First-principles data

rock-salt TiC / GFN1-xTB (tight binding) / volume per atom 9.8 Å³ per atom; vs experiment: volume 10.13 Å³/atom (diffraction)
InAlN2 in P3m1 / PET-OMAD-S (machine-learned potential) (remark: without LO-TO splitting) / top zone-centre optical mode 702 cm⁻¹
kotulskite (PdTe) in No. 194 / r²SCAN / volume per atom 21.8 Å³ per atom; vs experiment: volume 21.17 Å³/atom (diffraction)
sulvanite-type Cu₃NbSe₄ / WC / hole conductivity effective mass (directional harmonic mean) 0.579 m_e
Ta₃VC₄ in No. 65 / r²SCAN / lowest zone-center optical phonon frequency (negative if imaginary) -27.14 cm⁻¹
MoV₂ in No. 227 / PBE / volume per atom 14.3 Å³ per atom
Ag₂CuAl in No. 156 / r²SCAN / bulk resistivity × MFP, directional mean 10.52 10⁻¹⁶ Ω m² / ρλ perpendicular to the c-axis 9.688 10⁻¹⁶ Ω m² / out-of-plane (c-axis) ρλ product 12.69 10⁻¹⁶ Ω m² / VRH Poisson's ratio 0.357 / polycrystalline longitudinal sound velocity 4.411 km s⁻¹ / transverse sound velocity v_t of the polycrystalline aggregate 2.078 km s⁻¹
PtMg in No. 198 / PBEsol (remark: without LO-TO splitting) / top zone-centre optical mode 340 cm⁻¹
C15 ZrZn2 in Fd-3m, -3% uniaxial strain along [001] / r²SCAN / volume per atom 16.3 Å³ per atom; vs experiment: unstrained ZrZn2 (Fd-3m): volume 16.86 Å³/atom (diffraction)
GaAl2N3 in I4/mmm, -2.25% biaxial strain in the (100) plane, other dimensions held / LDA (remark: doubtful) / hole conductivity effective mass (directional harmonic mean) 0.687 m_e
YAsO4 in I41/amd, on the lattice of YPO4 / PBEsol / nearest-neighbor distance averaged over all atoms 1.769 angstrom / average nearest-neighbor distance at the 4-coordinate As site 1.684 angstrom
C15 CaPd2 in Fd-3m / PET-OMAD-S (machine-learned potential) / polycrystalline longitudinal sound velocity 4.546 km s⁻¹ / transverse sound velocity v_t of the polycrystalline aggregate 2.290 km s⁻¹ / Debye temperature derived from elastic moduli 289.9 K
rock-salt NaBr in Fm-3m / HSE06 / theoretical E_g 5.27 eV; vs experiment: band gap 7.5 eV (NaCl structure, approximate value)
Fe₂ZrSi₂ in No. 139 / PET-OMAD-S (machine-learned potential) (remark: without LO-TO splitting) / top zone-centre optical mode 464 cm⁻¹
TaGa3 in I4/mmm, on the lattice of TaAl3 / r²SCAN (remark: doubtful) / average v_F 3.795 10⁵ m/s / intraband plasma frequency ω_p (isotropic average) 2.339 eV / ω_p (basal plane) 2.391 eV / ρλ perpendicular to the c-axis 52.26 10⁻¹⁶ Ω m²
ordered Na₁.₅Li₀.₅O in No. 224 / HSE06@PBE / theoretical E_g 3.97 eV